Task: estimate the r2SCAN+rVV10 result for the (10-12) surface of NiAs-type VTe (P63/mmc).
Answer: E_surf 0.95 J m-2

Q: What does r2SCAN meta-GGA give for Al2ZrN3 (R3m)?
A: The V/N is 11.2 A^3/atom.

Task: estimate the the learned potential PET-OMATPES, at its own relaxed structure and not DFT's result for Zr2AgSi (P-1).
Answer: volume V after geometry optimisation with a machine-learned force field 18.95 A^3/atom, formation energy from a machine learning potential at its own optimized geometries -0.587 eV atom⁻¹ and ΔE_MLIP vs. competing phases (all phases MLIP-relaxed) 36 meV/atom

Q: What does r2SCAN+DMFT at 600 K with a fixed double counting give for FeCoSb (F-43m) (double counting: fixed, bands: r2scan, kelvin: 600)?
A: The magnetic-ion character at the poorer band edge in DMFT, set to 0 if gapless or if a wide band determines the gap is 0.00 % and the mean long-time local moment on iron in dynamical mean-field theory is 2.50 μB.

Task: estimate the r2SCAN+U result for KNiO2 (C2/c).
Answer: shear modulus G 13 GPa and Young's modulus E 36 GPa

Q: What does r2SCAN+U+rVV10 give for Ni3SnO5 (Pc)?
A: The magnetization M is 0.00 Bohr magnetons per atom.

Experiment gives ZrSnF6 (P2/c) a volume of 13.83 Å³/atom (295 K, diffraction).
Q: What does r2SCAN+rVV10 give for ZrSnF6 (Cmce) (no spin)?
A: The V/N is 13.8 A^3/atom.

Q: What does r2SCAN meta-GGA give for CaIn2 (Imma)?
A: The formation energy is -0.53 eV atom⁻¹.

Task: estimate the HSE06 hybrid DFT result for SrSnTa2O7 (Ima2).
Answer: computed smallest direct band-gap energy Eg,dir 1.62 eV, density 7.53 g/cm3 and decomposition energy ΔEd (compound minus competing phases) 122 meV/atom

Q: What does r2SCAN meta-GGA give for Tb2FeCoSi2 (Pmn2_1)?
A: The V/N is 17.4 A^3/atom.

Task: estimate the r2SCAN meta-GGA result for Co7Ge (Cmce).
Answer: shear modulus G 58.7 GPa and Young's modulus E 160 GPa

Q: What does r2SCAN meta-GGA give for Ra2Ge(2 1 1) surface (Fm-3m)?
A: The E_surf is 0.46 J m-2.

Task: estimate the r2SCAN+rVV10 result for Sr6Sn2NF (Fm-3m).
Answer: V/N 28.0 A^3/atom

Task: estimate the r2SCAN meta-GGA result for Cs3Au3Bi2(0001) surface (R-3m) (remark: may be polar).
Answer: E_surf 0.25 J m-2

Task: estimate the r2SCAN meta-GGA result for YRhZnSi (Pnma) (no spin).
Answer: V/N 17.2 A^3/atom

Q: What does r2SCAN meta-GGA give for CaFeN2 (Fdd2)?
A: The shear modulus G is 48 GPa and the Young's modulus E is 127 GPa.

Task: estimate the r2SCAN meta-GGA result for TiVN2 (P2/c).
Answer: V/N 9.3 A^3/atom

Q: What does r2SCAN+DMFT at 600 K with a fixed double counting give for Cr3Pt (Pm-3n) (double counting: fixed, bands: r2scan, kelvin: 600)?
A: The magnetic-ion character at the poorer band edge in DMFT, set to 0 if gapless or if a wide band determines the gap is 0.00 %.

Task: estimate the r2SCAN+U result for NiSc3O6 (R-3).
Answer: formation energy -3.15 eV atom⁻¹

Experimentally, BiNbO4 (phase not stated) has a density of 7.297 g/cm³ (from XRD lattice parameters).
Task: estimate the r2SCAN meta-GGA result for bismuth niobate (P2_1).
Answer: density 5.35 g/cm3 and cohesive energy per atom 5.51 eV atom⁻¹

Q: What does r2SCAN meta-GGA give for antimony(III) oxide (P2_12_12_1)?
A: The magnetization M is 0.00 Bohr magnetons per atom.

Task: estimate the HSEsol result for Cs2CuInCl6 (Fm-3m).
Answer: magnetization M 0.00 Bohr magnetons per atom

Task: estimate the r2SCAN+rVV10 result for PdCu2Bi (P3).
Answer: formation energy -0.13 eV atom⁻¹

Q: What does r2SCAN+rVV10 give for MnZn2Ga2P4 (Cm)?
A: The magnetization M is 0.19 Bohr magnetons per atom.